First-principles data

Within r2SCAN meta-GGA, the (111) surface of TaNbCo6 [Fm-3m] is found to have a surface energy per unit area of 2.53 J m⁻².
Li2Mg2InGa3Al2Te8 [P21] was studied in r2SCAN+rVV10, where its theoretical density equals 4.41 g/cm^3 and its cohesive energy equals 3.22 eV/atom.
Within r2SCAN+U with the gap of HSE06, with independent particles, Cu2Pd3O8 [C2/m] is found to have an Im(ñ) of the film at 248 nm of 2.11 and a thin-film refractive index (n) at λ = 248 nm of 2.87.
Hf5Si3 [I4/mcm] was studied in DFT (PBEsol), where its atomic volume equals 17.9 Å^3/atom.
IrSb2 [P21/c] was studied in r2SCAN+rVV10, where its theoretical density equals 10.90 g/cm^3, its decomposition energy (negative if stable) equals -87 meV/atom and its cohesive energy equals 4.83 eV/atom. Measurements on it find a density of 10.98 g/cm³ (300 K).
calcite-type ScBO3 [R-3c] (temperature: 300, grain: 20) was studied in r2SCAN meta-GGA, where its phonon thermal conductivity κph in the direction where it is highest, from the Boltzmann equation with r2SCAN at 300 K equals 18.34 W/(m·K), its κL (avg., isotopically pure, 300 K, r2SCAN-BTE) equals 18.13 W/(m·K), its Γ_4ph/Γ_total of heat-carrying phonons at 300 K (r2SCAN, BTE) equals 5.0 %, its r2SCAN BTE mean free path Λ50 at 50% thermal conductivity accumulation at 300 K equals 33.1 nm, its r2SCAN-BTE κl ∥ a at 300 K equals 18.34 W/(m·K) and its κL along b at 300 K (r2SCAN, phonon BTE) equals 18.34 W/(m·K). Experiment gives it a thermal conductivity of 23 W/(m K) (along c, 300 K, absolute steady-state longitudinal heat flow).
Within Meep, on r2SCAN with the gap of HSE06, 2H-MoTe2 is found to have a wire-grid polarisation extinction ratio for 365 nm light of 37.2 dB and a wire-grid polarizer transmittance at 365 nm of 62 %.
Within r2SCAN+rVV10, a Cs3KNa2Y2(O2)F10(001) slab [C2/c] is found to have a surface energy per unit area of 0.47 J m⁻².
Ni2IrPt2 [C2/m] was studied in r2SCAN+rVV10, where its average interband ε2 from 800 to 2500 nm equals 69.9, its volume-normalized absorption cross-section of a small spherical particle in water, averaged over λ = 700–1350 nm equals 2.4 μm² per μm³ and its volume-normalized absorption cross-section of a small spherical particle in water, averaged over λ = 400–700 nm equals 10.2 μm² per μm³.
LiCuO2 [C2/m] (temperature: 300, mass of: Li, mass: 23.0) was studied in Boltzmann equation in r2SCAN+U, with Li's mass set to 23, where its Tr(κph)/3 at T = 300 K from the phonon Boltzmann equation at the r2SCAN+U level, with one atomic species assigned a different mass equals 11.00 W/(m·K), its phonon thermal conductivity κph in the best heat-conducting direction at 300 K with the mass of one atomic species altered (Boltzmann transport, r2SCAN with a Hubbard U correction) equals 22.97 W/(m·K), its smallest principal value of the lattice thermal conductivity tensor at 300 K from the Boltzmann transport equation with r²SCAN+U and a modified mass for one element equals 3.98 W/(m·K), its ratio of highest to lowest directional lattice thermal conductivity at 300 K from the Boltzmann transport equation with r2SCAN+U and a modified atomic mass for one element equals 5.78, its average isotopically pure lattice thermal conductivity at 300 K (BTE, r2SCAN+U, atomic mass of one element modified) equals 11.26 W/(m·K) and its mean relative phonon linewidth at 300 K (BTE, r2SCAN+U, one element's mass changed) equals 3.18 %.
Bi2O3F [Pn-3m] was studied in r2SCAN+rVV10, where its maximum local magnetic moment equals 0.25 μB, its μ_0M_s equals 0.12 T, its unsigned degree of spin polarisation at EF equals 67 % and its energy of the lowest non-ferromagnetic order relative to the ferromagnetic state equals 10 meV per magnetic atom.
Within r2SCAN meta-GGA, BaIrF6 [R-3] is found to have a formation energy from the elements of -2.73 eV/atom.
GeSi7C8 [P63mc] was studied in Meep, on r2SCAN with the gap of HSE06, where its metalens zone efficiency at 532 nm equals 67 %.
BiInGe2Te6 [R3] (temperature: 900, bands: hse06, carriers: electrons, doping: 19) was studied in AMSET without the carriers' screening of phonons (r2SCAN's bands fitted to HSE06's, with spin-orbit coupling), where its intrinsic electron–polar-phonon scattering rate at 900 K equals 183.6 per ps and its thermoelectric power from AMSET for 10¹⁹ electrons/cm³ at 900 K equals -428 uV/K.
Within r2SCAN+U, Na2FeO4 [Cmcm] is found to have a formation energy from the elements of -1.31 eV/atom. Experiment gives Na2FeO4 (phase not stated) a formation enthalpy of -251 kcal/mol, or -1.55 eV/atom.
Within HSE06 hybrid DFT, Ga2AlN3 [P3m1] is found to have a calculated band gap of 3.05 eV. Experimentally, Ga2AlN3 (alloy, P63mc) has a band gap of 4.09 eV (film, photoluminescence peak).
Cu2AuTaTe4 [P-3m1] was studied in r2SCAN+rVV10, where its total magnetic moment per atom equals 0.00 μB/atom.
Within r2SCAN meta-GGA, the (101) surface of NaPb4LaSe6 [I41/amd] is found to have a surface energy per unit area of 0.27 J m⁻².
The (20-27) surface of Nb4CAs3 [P63/mmc] was studied in r2SCAN meta-GGA, where its surface energy per unit area equals 2.12 J m⁻².
Within r2SCAN+rVV10, Hg3As4O8 [P21/c] is found to have a theoretical density of 6.73 g/cm^3, a decomposition energy (negative if stable) of 76 meV/atom and a cohesive energy of 3.47 eV/atom.
Within r2SCAN, for the best-conducting or the mean polarisation, NbTeS4 [P21/c] is found to have a lowest plasmon energy (best-conducting or mean polarization) of 2.30 eV.
Within Boltzmann equation in PET-MAD, on a structure that the potential relaxed and DFT didn't, Zn2Te3O8 [C2/c] (temperature: 300) is found to have an orientationally averaged κph at T = 300 K from the BTE with MLIP force constants of 1.90 W/(m·K), a mean lattice contribution to the thermal conductivity at 300 K with all elements monoisotopic (Boltzmann equation, machine-learnt potential) of 1.91 W/(m·K), a mean frequency-normalised phonon linewidth at 300 K from MLIP-based Boltzmann transport of 3.52 %, a proportion of lattice thermal conductivity due to interband phonon tunnelling at 300 K (Boltzmann transport, machine-learned interatomic potential) of 21.53 %, a four-phonon scattering fraction for heat-carrying phonons at 300 K (BTE, MLIP) of 11.6 % and a phonon mean free path at 50% cumulative lattice thermal conductivity at 300 K (BTE, machine-learning potential) of 13.9 nm.
Cr2SiB2 [Cmmm] (spin-orbit: if heavy) was studied in phonons alone in r2SCAN, at 300 K, where its phonon-limited electrical resistivity at 300 K (r2SCAN, including any spin-orbit correction) equals 15.70 μΩ·cm and its electronic mean free path ℓ at T = 300 K from r²SCAN, with any spin–orbit coupling correction included equals 12.8 nm.
PaCuGe [P63/mmc] was studied in r2SCAN meta-GGA, where its transport spin polarisation Pt (negative for minority spin) equals 0.00 %, its minimum plasma frequency over all directions equals 1.24 eV, its largest principal plasma frequency equals 1.49 eV, its resistivity × mean free path (ρλ) equals 53.1 10⁻¹⁶ Ω m², its ρλ along the best axis equals 42.3 10⁻¹⁶ Ω m² and its ρ0λ along the worst transport axis equals 60.8 10⁻¹⁶ Ω m².
Ag2BiNi2V2O8(AsO4) [I41/acd] (temperature: 150) was studied in Boltzmann equation in r2SCAN+U (remark: without scattering by spins), where its κl,avg (150 K, phonon BTE, r2SCAN+U) equals 1.30 W/(m·K), its κ_lat along the lowest-conductivity axis (T = 150 K, BTE, r²SCAN+U) equals 1.20 W/(m·K) and its lattice thermal conductivity anisotropy κ_max/κ_min at 150 K (r2SCAN+U, BTE) equals 1.13.
Within r2SCAN meta-GGA, Be3SiP2S2 [P-4m2] (carriers: holes, per-atom: 0.1) is found to have a r2SCAN superconducting transition temperature at a doping of 0.1 holes per atom of 1.6 K, a r2SCAN-based critical temperature for superconductivity in anisotropic theory under p-type doping of 0.1 holes per atom of 1.6 K, an electron-phonon coupling strength calculated with r2SCAN at a hole concentration of 0.1 per atom of 0.44 and an ω_log (r2SCAN, 0.1 holes/atom) of 25.3 meV.
PtSnS [R3] (temperature: 300) was studied in Boltzmann equation in r2SCAN, where its mean phonon thermal conductivity at 300 K calculated with the r2SCAN functional equals 5.98 W/(m·K), its lattice thermal conductivity along the least conductive direction at 300 K (BTE, r2SCAN) equals 5.31 W/(m·K), its max-to-min anisotropy ratio of the phonon thermal conductivity at 300 K from r²SCAN BTE calculations equals 1.38, its mean relative phonon linewidth at 300 K (r2SCAN) equals 0.4 % and its Wigner coherence term as a fraction of the total lattice thermal conductivity at 300 K (r2SCAN, Boltzmann transport) equals 3.14 %.
Ti2GaC MAX phase was studied in r2SCAN meta-GGA, where its total magnetic moment per atom equals 0.00 μB/atom.
Within r2SCAN+rVV10, NaInSb2 [Aem2] is found to have a theoretical density of 5.15 g/cm^3, a decomposition energy (negative if stable) of 72 meV/atom, a cohesive energy of 2.58 eV/atom and a DOS at the Fermi level of 0.05 per eV per atom.
Within r2SCAN meta-GGA, ZnMoSeO6 [P21212] is found to have an electronic dielectric permittivity εel (r2SCAN meta-GGA) of 4.54.
Within phonons at Γ and the response to a field (r2SCAN), TlCu3S2 [P-3m1] (temperature: 900, bands: hse06, carriers: holes, doping: 19) is found to have a static dielectric constant used in AMSET of 14.8 and an effective polar phonon energy of 9 meV.
Within r2SCAN meta-GGA, BaPb2 [R-3m] is found to have a bulk modulus B of 29 GPa.